Q: What does HSE06 give for MnCo2Ge (Fm-3m) (+3% biaxial strain in the (001) plane) (remark: doubtful)?
A: The energy relative to the unstrained cell is 2.271 meV/atom and the mean in-plane stress, positive in tension is 2.376 GPa.

Task: estimate the PBEsol result for SnC (tin carbide) (P63mc).
Answer: hole mass (harmonic mean over directions) 0.226 m_e

Task: estimate the r2SCAN+rVV10 result for ZnCu2Au6 (Fmmm).
Answer: energy of formation -0.09 eV/atom

Q: What does MACE-MPA-0 (machine-learned potential) give for A15 IrTi3 (+2% uniaxial strain along [001])?
A: The volume is 15.4 Å³/atom.
Measurements on unstrained IrTi3 (Pm-3n) find a volume of 15.64 Å³/atom (diffraction).